Calculated properties

[PW91] A15 Nb3Ge (Pm-3n): volume = 17.3 A^3/atom; vs experimental value: volume = 17.25 Å³/atom (diffraction)